Calculated properties

Within DFT (r2SCAN), a neutral Mg vacancy (site 3 of 4) in Mg4CdSe5 in Cm (30-atom cell, from the pure elements) is found to have a defect formation enthalpy ΔH_f of 5.73 eV. Within DFT (PBEsol), In2SiGeO7 in Cm is found to have an electron effective mass m* of 0.27 m_e. Within DFT (PBEsol), the (010) surface of AuLiTe4 in P2/c (13.1 Å film) is found to have an ionization potential of 4.22 eV. Within DFT (PBE), the (010) surface of Mg5Cd in C2/m (4.8 Å film) is found to have a work function φ of 3.49 eV. Within DFT (PBEsol), the (100) face of NaCuSe in P4/nmm (4.0-Å-thick slab) (remark: doubtful: the gap is so narrow that the bands may be crossed or inverted) is found to have a calculated minimum direct band gap of 0.042 eV. SbGaSe2Te in C2/m was studied in PBE+D3(BJ), where its lattice parameter a equals 18.87 Å, its b lattice parameter equals 3.919 Å, its cell parameter along the c axis equals 6.907 Å, its calculated density equals 6.241 g cm⁻³, its mean NN distance equals 2.709 Å and its lattice parameter β (conventional cell) equals 96.36 deg. Ti3CrN4 in C2/m was studied in DFT (r2SCAN) (remark: doubtful: it includes the strain energy of another functional's geometry), where its ΔE_f equals -1.62 eV per atom. A neutral Co monovacancy in RhCoAl2 in P4/mmm (32-atom supercell) was studied in DFT (PBE), where its average outward breathing displacement of the defect's nearest neighbours equals -0.055 Å and its maximum host-atom displacement equals 0.055 Å. Within DFT (PBEsol), the (001) face of NbAl12 in Im-3 (7.6-Å-thick slab) is found to have a specific surface energy of 1.17 J/m2. An ultrathin sheet of Mo2TeS3 in Cm (1-layer) was studied in PBE0@PBE (remark: doubtful), where its ionization potential equals 5.55 eV. Within HSEsol, the (100) face of SiGeO4 in P2_1 (4.4-Å-thick slab) is found to have an electron affinity (EA) of 3.59 eV. Within MACE-MPA-0 (machine-learned potential), Sc4AlCu3 in Im-3m is found to have a volume per atom of 17.7 Å³/atom. Bi2Sb2S3Te3 in Cm was studied in PBE+D3(BJ), where its volume per atom equals 28.3 Å³/atom. Nb substituting for W in a sheet of Cu2WP2Cl2 (site fraction 1/4) was studied in hybrid DFT (HSE06), where its calculated largest spacing between adjacent energy levels near the Fermi level equals 1.077 eV, its calculated occupied-unoccupied gap equals 1.077 eV, its total spin moment per cell equals 1 μ_B and its maximum atom-resolved spin moment equals 0.194 μ_B. Within MACE-MPA-0 (machine-learned potential), a neutral Mg monovacancy (site 3 of 3) in Mg5ZnO6 in C2/m (supercell size: 24 atoms, reference: pure elements) is found to have a defect formation enthalpy ΔH_f of 7.10 eV. Within GFN1-xTB (tight binding), a neutral Se monovacancy (next to 3 W) in WMoS2Se2 in P3m1 (24-atom supercell) is found to have a calculated largest spacing between adjacent energy levels near the Fermi level of 0.222 eV and a calculated occupied-unoccupied gap of 0.222 eV. Experiment gives WMoS2Se2 (alloy, P63/mmc) an optical gap of 1.74 eV (nanostructure, UV-Vis absorbance). TiTaCoAl3 in Amm2 was studied in DFT (PBEsol), where its DOS within ~0.2 eV of E_F equals 0.738 states/eV per atom, its spin polarization near E_F equals -16.84 % and its maximum atom-resolved spin moment equals 0.606 μ_B. Sc2Ge2Se2S3 in P3m1 was studied in PBE0, where its calculated bandgap energy equals 2.00 eV. The (11-20) face of GaAlN2 in P3m1 (6.3-Å-thick slab) was studied in GLLB-SC, where its calculated minimum direct band gap equals 4.474 eV. The (100) face of AlTaO4 in C2/m (17.4-Å-thick slab) was studied in HSE06@PBE, where its calculated bandgap energy equals 5.70 eV. Within PBEsol+U, O substituting for N (next to 2 Ti and 4 Zr) in ZrTiN2 in P4/mmm (site fraction 1/16) is found to have a DOS within ~0.4 eV of E_F of 0.402 states/eV per atom. A (110) slab of TiH2 (t ≈ 8 Å, outermost Ti atoms replaced with Lu) was studied in DFT (PBE), where its work function φ equals 2.79 eV. Within rSCAN, Li2BaGa2 in I4/mmm (remark: doubtful: it includes the strain energy of another functional's geometry) is found to have a ΔE_f of -0.33 eV per atom. Within mBJ, Cl substituting for O (next to 2 Ge and 1 Si) in SnGe2SiO8 in C2/m (dopant: Cl, 12.5%) (remark: doubtful: the cells may be in different spin or electronic states, so their differences needn't come from the stated change) is found to have a calculated largest spacing between adjacent energy levels near the Fermi level of 1.485 eV. A neutral Zn antisite on the Zr site in Zr3Cu2Zn in Fd-3m (24-atom supercell) was studied in DFT (PBEsol), where its DOS within ~0.4 eV of E_F equals 0.972 states/eV per atom. Within DFT (PBE), the (11-20) surface of LiPt in P-6m2 (6.9 Å film) is found to have a work function φ of 3.65 eV. The (11-20) face of SnSi3C4 in P3m1 (8.0-Å-thick slab) was studied in PBE+D3(BJ), where its electron affinity (EA) equals 4.46 eV. FeAl2F9 in P-3m1 was studied in DFT (PBE), where its polycrystalline shear modulus in the Voigt-Reuss-Hill approximation equals 61.93 GPa, its Young's modulus (Voigt–Reuss–Hill average) equals 157.5 GPa, its elastic stiffness c11 equals 193.0 GPa and its elastic stiffness c12 equals 61.87 GPa. Hf4CN in Cmmm was studied in DFT (PBE), where its DOS within ~0.4 eV of E_F equals 0.483 states/eV per atom. The (11-20) face of Hg2AsI in R3m (4.4-Å-thick slab) was studied in DFT (PBE) (remark: doubtful: it includes the strain energy of another functional's geometry), where its specific surface energy equals 0.02 J/m2. An ultrathin sheet of SnZrS4 was studied in DFT (PBE), where its ionization potential equals 6.50 eV. Ni substituting for Co (14-fold site) in Ru2Co3Si5 in P4/mmm (1 in 12) was studied in r2SCAN+rVV10, where its DOS within ~0.4 eV of E_F equals 0.471 states/eV per atom.